First-principles data

Formula; Symmetry; Case; Method; Result; measured
Pb7Se3Te4; R-3m; -1.6% uniaxial strain along [0001]; DFT (r2SCAN); calculated E_g^dir 0.899 eV; -
CdPbSeTe; P4/nmm; -; LAK; calculated E_g^dir 1.513 eV; -
Ca4Ti3O10; I4/mmm; at 10 GPa; TASK; calculated E_g^dir 3.183 eV; -
N2O; Pnma; at 6 GPa; DD-RSH-CAM; calculated E_g^dir 10.19 eV; -
PbMgYTaO6; F-43m; -; hybrid DFT (HSE06); "calculated E_g^dir 4.705 eV; directional harmonic mean hole mass ⟨1/m_h*⟩⁻¹ 0.959 m0"; -
C4H12I4N2; P-1; at 4 GPa; hybrid DFT (HSE06); calculated E_g^dir 2.642 eV; -
C6Cl4O2; P21/c; +1.5% biaxial strain in the (001) plane; SCAN0; calculated E_g^dir 3.521 eV; -
V2WO8; Cmm2; +0.5% biaxial strain in the (001) plane; LAK; calculated E_g^dir 1.859 eV; -
C12H4Br4O2; P21/c; at 2 GPa; mTASK; calculated E_g^dir 1.374 eV; -
C4H12I6O4Ta2; P-1; on the lattice of C4H12Br6O4Ta2; r2SCAN+D3(BJ); calculated E_g^dir 1.798 eV; -
BiNbO4; Cmc21; +1% uniaxial strain along [010]; hybrid DFT (HSE06); calculated E_g^dir 3.930 eV; BiNbO4 (P-1): optical gap 3.36 eV (at an unstated temperature, by diffuse reflectance, on a polycrystal)
CS2; P42/mnm; -; PBEsol+D3; calculated E_g^dir 2.684 eV; -
LiSiNO; Pmmn; -; PBE0-1/3; calculated E_g^dir 7.123 eV; -
C2N2; Pbca; -; HSEsol; calculated E_g^dir 6.221 eV; -
corundum-type In2O3; -; -4.5% uniaxial strain along [1-100]; hybrid DFT (HSE06); "calculated E_g^dir 2.715 eV; total energy per atom referenced to zero strain 17.33 meV per atom; σ (uniaxial, tension positive) -9.431 GPa"; unstrained In2O3 (cubic, Ia-3): band gap 2.8 eV (direct)
KCdCO3F; P-6m2; -; GW (G0W0@PBE); calculated E_g^dir 4.146 eV; optical gap 5.46 eV (powder, UV-vis diffuse reflectance)